SrFe12O19 (P63/mmc): calculated and measured properties

Lattice constant c. Calculations give 23.04 Å with r2SCAN+U, 23.02 Å with PBE0, 22.73 Å with DFT (r2SCAN), 23.36 Å with revPBE, 23.46 Å with RPBE, 23.03 Å with hybrid DFT (HSE06), 21.88 Å with DFT (PBEsol), 22.95 Å with r2SCANh, 22.92 Å with r2SCAN+D4, 21.85 Å with DFT (LDA), 22.83 Å with DFT (PBE), 22.9 Å with r2SCAN0, 22.89 Å with r2SCAN+rVV10 and 23.27 Å with B3LYP. Experiment gives 23.05 Å (magnetoplumbite).

Poisson's ratio. Calculations give 0.32 with r2SCAN+U. Measurements give 0.28 (ceramic, 296 K).

Volume. Calculations give 10.67 Å³/atom with DFT (r2SCAN), 11.04 Å³/atom with B3LYP, 10.68 Å³/atom with r2SCANh, 8.84 Å³/atom with DFT (LDA), 10.77 Å³/atom with hybrid DFT (HSE06), 10.49 Å³/atom with HSEsol, 11.06 Å³/atom with revPBE, 10.77 Å³/atom with BLYP, 10.58 Å³/atom with r2SCAN+rVV10, 10.33 Å³/atom with DFT (PBE), 10.77 Å³/atom with PBE0, 11.18 Å³/atom with RPBE, 10.64 Å³/atom with r2SCAN0 and 9.2 Å³/atom with DFT (PBEsol). In the lab it is 10.39 Å³/atom (diffraction) and 10.81 Å³/atom (293 K, diffraction).

Net moment. Calculations give 0.625 μB/atom with r2SCAN+U, 0.625 μB/atom with DFT (r2SCAN), 0.625 μB/atom with PBE0, 0.625 μB/atom with r2SCAN+rVV10, 0.625 μB/atom with hybrid DFT (HSE06), 0.019 μB/atom with DFT (LDA), 0.625 μB/atom with HSEsol, 0.562 μB/atom with DFT (PBEsol), 0.625 μB/atom with r2SCANh, 0.625 μB/atom with PBE+U, 0.625 μB/atom with r2SCAN0, 0.625 μB/atom with r2SCAN+D4, 0.625 μB/atom with LAK and 0.503 μB/atom with rVV10. In the lab it is 0.631 μB (saturation moment per atom, M-type hexagonal ferrite, per formula unit, at 0 K), 0.625 μB (saturation moment per atom, 0 K, derived from saturation polarization) and 0.644 μB (saturation moment per atom, M-type hexagonal ferrite (magnetoplumbite), 0 K).

Curie temperature. Calculations give 752 K with DFT (r2SCAN). Measurements give 450 °C, or 723 K (hexagonal).

Young's modulus. Calculations give 198 GPa with r2SCAN+U. Measurements give 180 GPa (ceramic, 296 K).